Task: estimate the r²SCAN result for a (11-20) slab of trigonal MgGeN2 (P3m1, trigonal) (slab thickness = 9.6 Å).
Answer: VBM depth below vacuum 4.96 eV

Task: estimate the WC result for the (010) surface of In2GaAs2Sb (Imm2) (6.4 Å film).
Answer: VBM depth below vacuum 4.56 eV

Q: What does PBE give for a (110) slab of zircon-type BTaO4 (slab thickness = 13.2 Å)?
A: The VBM depth below vacuum is 8.00 eV.

Task: estimate the LDA+U result for a free-standing 2D crystal of orthorhombic H2CrO2 (Cmc21, orthorhombic) (1L) (remark: not the ground state).
Answer: VBM depth below vacuum 3.52 eV

Task: estimate the PBEsol result for In substituting for Cd in a sheet of CdCl2 (14.3% In).
Answer: VBM depth below vacuum 5.31 eV

Task: estimate the RPBE+D3 result for a (11-20) slab of trigonal AlGaInP3 (P3m1, trigonal) (slab thickness = 8.0 Å).
Answer: VBM depth below vacuum 5.43 eV

Q: What does PBE give for a (11-20) slab of trigonal Ga3AsSb2 (P3m1, trigonal) (slab thickness = 6.3 Å)?
A: The VBM depth below vacuum is 4.60 eV.

Q: What does PBE give for the neutral oxygen vacancy (V_O) (site 3 of 4) in a sheet of W4S3O5 (36-site supercell) (remark: doubtful)?
A: The VBM depth below vacuum is 5.13 eV.

Q: What does LAK give for a (001) slab of monoclinic HfAgRbTe3 (P21/m, monoclinic) (slab thickness = 10.0 Å)?
A: The VBM depth below vacuum is 5.12 eV.

Task: estimate the PBE result for the (11-20) surface of PbCdSeTe (R3m) (6.5 Å film).
Answer: VBM depth below vacuum 4.96 eV

Q: What does r²SCAN give for a free-standing 2D crystal of Janus SnSSe (5 layers thick) (remark: doubtful)?
A: The VBM depth below vacuum is 6.66 eV.

Q: What does revTPSS give for a free-standing 2D crystal of trigonal MoSeTe (P-3m1, trigonal) (3 layers thick) (remark: doubtful)?
A: The VBM depth below vacuum is 5.00 eV.

Q: What does r²SCAN give for a (100) slab of tetragonal CsHF2 (slab thickness = 6.1 Å)?
A: The VBM depth below vacuum is 8.03 eV.

Q: What does PBE give for the (11-20) surface of Al2NP (P3m1) (8.7 Å film)?
A: The VBM depth below vacuum is 5.06 eV.

Task: estimate the MS2 result for the (001) surface of SnGeO4 (I41/a) (5.4 Å film).
Answer: VBM depth below vacuum 7.98 eV

Task: estimate the LDA result for a sheet of HfZrS4 (P2/m) (2 layers).
Answer: VBM depth below vacuum 6.50 eV

Task: estimate the PBE result for the (100) surface of Ga3PBi2 (Imm2) (8.5 Å film).
Answer: VBM depth below vacuum 4.41 eV

Task: estimate the PBE0@PBE result for a free-standing 2D crystal of α-GeS (3 layers thick).
Answer: VBM depth below vacuum 5.58 eV
In the lab, GeS (orthorhombic layered, Pnma) shows an ionisation energy of 5.74 eV (XPS).

Q: What does PW91 give for a (11-20) slab of ordered In0.5Ga0.5N (~8 Å thick, indexed on the ordered crystal's axes, outermost In replaced by Al)?
A: The VBM depth below vacuum is 5.61 eV.

Task: estimate the LDA result for a sheet of AlN.
Answer: VBM depth below vacuum 5.76 eV

Q: What does HSEsol give for the (001) surface of rutile TiO2 (P42/mnm) (7.4 Å film)?
A: The VBM depth below vacuum is 6.72 eV.
When it is measured, the ionisation energy is 7.36 eV (single crystal, (001) face, photoelectron spectroscopy).

Task: estimate the PBEsol result for the (110) surface of HfSnO4 (I41md) (7.2 Å film).
Answer: VBM depth below vacuum 7.78 eV

Q: What does PBEsol give for a (11-20) slab of trigonal ordered In0.5Ga0.25Al0.25Sb (P3m1, trigonal) (slab thickness = 4.5 Å)?
A: The VBM depth below vacuum is 5.14 eV.

Q: What does LDA give for a (010) slab of monoclinic InCsTe3 (P21/c, monoclinic) (slab thickness = 19.9 Å)?
A: The VBM depth below vacuum is 4.38 eV.

Task: estimate the HSE06@PBE result for a (11-20) slab of trigonal AlGa2P2As (P3m1, trigonal) (slab thickness = 7.8 Å).
Answer: VBM depth below vacuum 5.79 eV

Task: estimate the PBE0@PBE result for a (110) slab of cubic ZnLiP (F-43m, cubic) (slab thickness = 18.3 Å).
Answer: VBM depth below vacuum 5.01 eV

Task: estimate the PBE result for a (11-20) slab of trigonal Pb3S2Se (P-3m1, trigonal) (slab thickness = 4.2 Å).
Answer: VBM depth below vacuum 4.72 eV

Task: estimate the r²SCAN result for a free-standing 2D crystal of MgGeTi2O6 (remark: doubtful).
Answer: VBM depth below vacuum 6.94 eV

Q: What does r²SCAN give for the (11-20) surface of PbFCl (P63/mmc) (8.5 Å film)?
A: The VBM depth below vacuum is 6.99 eV.

Q: What does PBE+D4 give for the (010) surface of Cs2O6BrCl (Cm) (12.8 Å film)?
A: The VBM depth below vacuum is 6.47 eV.

Task: estimate the HSE06@PBE result for a (10-10) slab of hexagonal ordered Ge0.75Si0.25 (P63mc, hexagonal) (3.5 Å film with H-terminated surfaces).
Answer: VBM depth below vacuum 5.32 eV

Task: estimate the HSE06@PBE result for a (100) slab of monoclinic ordered In0.5Ga0.5Se0.5Te0.5 (C2, monoclinic) (slab thickness = 12.7 Å).
Answer: VBM depth below vacuum 5.41 eV